We ran SevenNet-l3i5 (machine-learned potential) on HfGeZr2S8 (P-42m) and found that its formation energy is -1.04 eV/atom. When Ta2O5 (Pmm2) (-1% biaxial strain in the (001) plane) is calculated with DFT (PBE), the electron band mass is 0.58 m₀. We ran DFT (r2SCAN) on δ′-NbN (P6_3/mmc) ((11-20) in-plane biaxial strain of -1%) (remark: doubtful: it includes the strain energy of another functional's geometry) and found that its energy difference ΔE with respect to the unstrained lattice is 12.07 meV/atom. When a 2D slab of WHfS2Se2 (constrained to the HfZrS2Se2 lattice) is calculated with DFT (PBE), the work function φ is 5.19 eV. We ran DFT (PBEsol) on hexagonal GaP (-2.4% uniaxial deformation along [0001]) and found that its energy difference ΔE with respect to the unstrained lattice is 6.773 meV/atom and its applied uniaxial stress (σ > 0 for tension) is -4.409 GPa. We ran DFT (r2SCAN) on monoclinic PtPdGeSi (Pm) and found that its min. Ge–1NN distance is 2.475 Å and its longest center-to-vertex distance in the Ge coordination polyhedron is 2.944 Å. As measured, CuAl (C2/m) has a volume of 14.03 Å³/atom (diffraction). We ran DFT (PBE) on cubic CuAl (Fd-3m) and found that its average volume per atom is 13.8 Å³ per atom. We ran DFT (PBEsol) on trigonal Ga2InAlO6 (P-3m1) ((0001) in-plane biaxial strain of +1%) and found that its theoretical band gap Eg is 2.08 eV. We ran HSE06@PBE on a 2D slab of InBi2SbS6 and found that its theoretical lowest direct bandgap is 1.959 eV. When ZrSi2O6 (C222) (+3.6% biaxial strain in the (001) plane) is calculated with rigid-ion Morse (force field), the energy difference ΔE with respect to the unstrained lattice is 11.65 meV/atom and the avg. in-plane stress (+ = tension) is 2.934 GPa. When trigonal PtHfSSe3 (P3m1) is calculated with DFT-LDA (remark: doubtful: it includes the strain energy of another functional's geometry), the formation energy is -0.94 eV/atom. We ran rev-vdW-DF2 on tetragonal Cu2Zn3O4Cl2 (I4/mmm) and found that its formation energy is -0.80 eV/atom. We ran PET-OMAD-S+D3(BJ) (machine-learned potential) on orthorhombic Al2GaB3N6 (Amm2) and found that its lowest zone-center optical phonon frequency (negative if imaginary) is -278.6 cm^-1. When rhombohedral Sc5BN6 (R32) is calculated with r2SCAN+rVV10, the electron band mass is 1.02 m₀. When rhombohedral SnGeS2 (R-3m) is calculated with DFT (r2SCAN), the formation energy is -0.27 eV/atom. When Pb2PH (P3m1) is calculated with DFT (PBEsol), the ρ is 8.179 g/cc, the mean distance to the closest neighbouring atom is 2.534 Å, the unit-cell parameter a is 3.932 Å, the c-axis lattice parameter is 6.767 Å and the average Pb-site bond length (first coordination sphere) is 2.637 Å. We ran DFT (PBE) on cubic MoTiPb2O6 (Fm-3m) (remark: doubtful) and found that its largest local spin magnetic moment μ_spin is 0.468 μB. We ran PET-MAD-S 1.6 (machine-learned potential) on PbSi5C3Ge3 (P3m1) and found that its average volume per atom is 15.5 Å³ per atom. We ran hybrid DFT (HSE06) on MgCdS2 (I-42d) and found that its theoretical band gap Eg is 3.31 eV. We ran optB88-vdW on orthorhombic AgMo4 (Fmmm) (remark: doubtful: it includes the strain energy of another functional's geometry) and found that its formation energy is 0.19 eV/atom. When HfWC (Pnma) is calculated with DFT (PBE), the theoretical band gap Eg is 0.00 eV. We ran GFN1-xTB (tight binding) on rhombohedral B5P3As2 (R3m) and found that its lowest zone-center optical phonon frequency (negative if imaginary) is 99.47 cm^-1. When tetragonal TaAs2 (I4/mmm) is calculated with PBE+D3(BJ), the lowest zone-center optical phonon frequency (negative if imaginary) is 170.3 cm^-1. We ran EAM (force field) on CsCl-type MgPd (Pm-3m) (+2% uniaxial strain along [001]) and found that its energy difference ΔE with respect to the unstrained lattice is -0.351 meV/atom and its applied uniaxial stress (σ > 0 for tension) is -0.324 GPa.